{"compound": "wurtzite aluminum antimonide", "system": "(11-20)-oriented surface, t_film = 13.0 Å", "method": "r²SCAN", "conduction band minimum below the vacuum level [eV]": 3.81, "measured": "AlSb (zincblende, F-43m): electron affinity 3.65 eV"}
{"compound": "Sb3AsO6", "space_group": "P2_1", "method": "PBE+D3(BJ)", "average distance d_avg from Sb to the 3 nearest atoms [Å]": 2.039}
{"compound": "TiW2CN2", "space_group": "P-6m2", "method": "r²SCAN", "length of lattice vector a [Å]": 2.879, "unit cell dimension c [Å]": 8.411}
{"compound": "GaAl2Sb3", "space_group": "P3m1", "system": "P substituting for Sb (next to 1 Al and 3 Ga), 1 in 12", "method": "r²SCAN", "length of lattice vector a [Å]": 4.325, "unit cell dimension c [Å]": 10.56, "average distance from the dopant site to its 4 nearest neighbors [Å]": 2.457, "ΔV/V (per-atom volumes) [%]": -2.743}
{"compound": "YSc2InN4", "space_group": "I-4m2", "system": "(1 0 0)-oriented surface, t_film = 9.2 Å", "method": "GGA-PBEsol", "average nearest-neighbor distance ⟨d_NN⟩ [Å]": 2.208, "separation of the film's two opposite outermost atomic planes [Å]": 7.139, "shortest interatomic distance [Å]": 2.135}
{"compound": "ordered Mg0.5Zn0.5O", "space_group": "P3m1", "system": "(11-20)-oriented surface, t_film = 8.2 Å", "method": "GGA-PBEsol", "surface energy σ [J/m2]": 1.25}
{"compound": "fcc magnesium metal", "system": "(0 0 1)-oriented surface, t_film = 6.8 Å", "method": "GGA-PBEsol", "work function Φ [eV]": 3.45, "measured": "Mg (phase not stated): work function 3.66 eV (polycrystal or average over low-index faces)"}
{"compound": "HfZr2Se6", "system": "arsenic at the selenium position (AsSe) in a sheet, 1 of 24 replaced", "method": "GGA-PBEsol", "work function Φ [eV]": 5.68}
{"compound": "wurtzite aluminum nitride", "space_group": "P6_3mc", "system": "(10-10)-oriented surface, t_film = 10.8 Å", "method": "LAK", "remark": "doubtful: it includes the strain energy of another functional's geometry", "surface energy σ [J/m2]": 2.37}
{"compound": "L12 Fe3Ni", "method": "MEAM (force field)", "atomic volume [Å3/atom]": 11.7}
{"compound": "RuNi", "system": "(101) film, about 8 Å thick ({111} on the underlying cubic axes), with Cu for the outermost Ni", "method": "LDA (VWN)", "calculated electronic band gap [eV]": 0.00}
{"compound": "Janus SnSSe", "system": "freestanding sheet, 4-layer", "method": "PET-MAD-S 1.6+D3(BJ) (machine-learned potential)", "energy of cleavage [J/m2]": 0.32}
{"compound": "RuCoNiGe6", "space_group": "P3m1", "system": "(11-20)-oriented surface, t_film = 4.1 Å", "method": "GGA-PBE", "density of states N(E) averaged over approximately E_F ± 0.2 eV [states/eV per atom]": 0.613}
{"compound": "ordered Sn0.25Si0.75C", "space_group": "R3m", "system": "(11-20)-oriented surface, t_film = 8.1 Å", "method": "GGA-PBE", "surface energy σ [J/m2]": 2.10}
{"compound": "zirconium(IV) sulfide", "space_group": "P-3m1", "system": "freestanding sheet, 1-layer", "method": "r²SCAN", "conduction band minimum below the vacuum level [eV]": 5.30}
{"compound": "gallium(II) selenide", "system": "freestanding sheet", "method": "SCAN", "ionization potential [eV]": 6.09}
{"compound": "ordered PbSe0.5Te0.5", "space_group": "P4mm", "system": "neutral selenium vacancy (VSe), 32-atom supercell, referenced to the pure elements", "method": "PET-OMAD-S (machine-learned potential)", "formation energy [eV]": 2.14}
{"compound": "ordered Hg0.4Zn0.6S0.8Se0.2", "space_group": "Imm2", "method": "GGA-PBEsol", "wavenumber of the lowest-lying optical phonon at the Brillouin zone centre (negative if imaginary) [cm⁻¹]": 24.37}
{"compound": "alpha-calcium hydride", "system": "(0 1 0)-oriented surface, t_film = 7.1 Å", "method": "r²SCAN", "calculated E_g (direct) [eV]": 3.842}
{"compound": "ordered Hf0.75Zr0.25N", "space_group": "I4/mmm", "method": "GGA-PBE", "length of lattice vector a [Å]": 4.551, "unit cell dimension c [Å]": 9.096}
{"compound": "ordered GeSe0.5Te0.5", "space_group": "P2_1/m", "system": "freestanding sheet, 2-layer", "method": "rev-vdW-DF2", "conduction band minimum below the vacuum level [eV]": 3.75}
{"compound": "alpha-quartz GeO2", "space_group": "P3221", "method": "SevenNet-0 (machine-learned potential)", "atomic volume [Å3/atom]": 14.3, "measured": "volume 13.54 Å³/atom (298 K, diffraction)"}
{"compound": "zincblende Si0.5Ge0.5", "system": "(1 1 0)-oriented surface, 11.8 Å layer with hydrogen surface passivation", "method": "r²SCAN", "conduction band minimum below the vacuum level [eV]": 3.40}
{"compound": "Cd3ZnS4", "space_group": "P3m1", "system": "Ga substituting for Zn, under -2.4% of biaxial strain in the (0001) plane (on the ordered crystal's own axes), 1 in 4", "method": "SevenNet-l3i5+D3(BJ) (machine-learned potential)", "ΔE_sub [eV]": 0.28}